{"compound": "MnSb2O6", "space_group": "P-31m", "method": "r2SCAN+U+rVV10", "net magnetization [Bohr magnetons per atom]": 0.0, "expt.": "saturation moment per atom 0.5444 μB (powder, in a saturating field, 2.4 K, pulsed-field magnetisation up to 25 T)"}